Zr5Mo2 (I4/mmm)
functional: DFT (PBEsol)
V/N: 19.8 Å^3/atom

brookite (titanium dioxide), applied [100]–[001] shear of +6.75%
functional: GFN1-xTB (tight binding)
remark: without LO-TO splitting
highest Γ-point phonon frequency: 749 cm⁻¹
observed: unstrained TiO2 (P42/mnm): highest zone-centre phonon 828 cm⁻¹ (300 K, polarised Raman)